Computed values

Ta₂AlTiC₄ (P2/m) by HSEsol => density of electronic states g(E) within roughly 0.2 eV on either side of the Fermi level 0.155 states/eV per atom
Nb₄N₃ (Cmmm) by PET-OMAD-S (machine-learned potential) => compression modulus 283 GPa
NaInSnF6 (P312) by HSE06 => second-order elastic constant C13 13.69 GPa, second-order elastic constant C33 21.97 GPa, second-order elastic constant C44 7.09 GPa, Poisson's ratio (Hill) 0.341, polycrystalline P-wave velocity 2.915 km/s, polycrystalline shear wave velocity 1.433 km/s
Mg₅CaSb₄ (P3̄m1) by PBE0 => calculated bandgap 1.42 eV
Al₄InNAs₄ (R3m) by vdW-DF3-opt1 => average volume per atom 21.3 A^3/atom
T′-La2CuO4 (I4/mmm), +2% biaxial strain in the (110) plane by HISS => calculated bandgap 0.00 eV
HgCd₄Te₅ (R3m) by rVV10 (remark: doubtful: the gap is so narrow that the bands may be crossed or inverted) => calculated bandgap 0.02 eV [lab value: HgCd4Te5 (alloy, F-43m): band gap 1.05 eV (300 K, optical transmission)]
L12 Pd₃Mn by revTPSS => enthalpy of formation -0.24 eV per atom
Bi₂LaNaO₆ (R3) by BLYP => average electron effective mass 0.59 m_0
Ga₂InScN₄ (I4̄) by DD-r²SCANH => calculated bandgap 3.43 eV
Al₃PtNbTi (Amm2) by PET-OMat-S (machine-learned potential) (remark: without LO-TO splitting) => top zone-centre optical mode 357 cm-1
BiSnCu (F4̄3m), at p = 1.5 GPa by GAM => wavenumber of the lowest-lying optical phonon at the Brillouin zone centre (negative if imaginary) 81.93 cm-1
FrYO2 (P63/mmc) by HSE03+SOC (remark: without LO-TO splitting) => top zone-centre optical mode 494 cm-1
GaAl6BN8 (F-43m) by WC => calculated bandgap 3.13 eV
In4TeSe2S (Pm) by r²SCAN+D3(BJ) => a-axis length 7.003 angstrom, length of lattice vector b 4.063 angstrom, lattice constant c 8.948 angstrom, theoretical density 5.253 g/cm³, avg. NN distance r_NN 2.626 angstrom, lattice parameter β (conventional cell) 105.3 °
Cd₄ZnS₂Se₃ (R3m), (0001) biaxial strain, ε = +1% by PET-OMAD-S (machine-learned potential) => total energy per atom referenced to zero strain 1.458 meV/atom, mean in-plane normal stress in the tension-positive convention 0.889 GPa
SnCu₂Ca (P4/mmm), using the CaPd₂Sn cell parameters by vdW-DF3-opt2 => density of electronic states g(E) within roughly 0.2 eV on either side of the Fermi level 0.445 states/eV per atom, avg. Fermi velocity v_F 7.612 10⁵ m/s
rutile GeO₂ (P4₂/mnm), uniaxial [110] strain of +1.6% by PBEsol on HSE06 bands + spin-orbit coupling => orientation-averaged electron mobility at 300 K 398.5 cm²/(V s), μ_n (∥ stress, 300 K) 350.7 cm²/(V s), average μ_e perpendicular to the stress direction at T = 300 K 422.4 cm²/(V s)
Nb3Ru2Cu (P4/mmm) by r2SCAN => theoretical density 9.731 g/cm³, avg. NN distance r_NN 2.722 angstrom, a-axis length 3.278 angstrom, lattice constant c 8.645 angstrom, average Nb-site bond length (8 nearest neighbors) 2.729 angstrom
Al₃Cu₂Ir (P3̄m1) by HSE03+SOC => density of electronic states g(E) within roughly 0.2 eV on either side of the Fermi level 0.226 states/eV per atom
Al₅In₃P₆Sb₂ (R3m) by PBEsol => average volume per atom 24.2 A^3/atom
ThLi₂GeSe₄ (P2/m) by LDA => average volume per atom 22.1 A^3/atom
Hf₂ZrS₂Se₄ (P3m1) by rVV10 => average electron effective mass 0.61 m_0
CaIrCoSi2 (I-4m2) by r2SCAN (remark: without LO-TO splitting) => top zone-centre optical mode 422 cm-1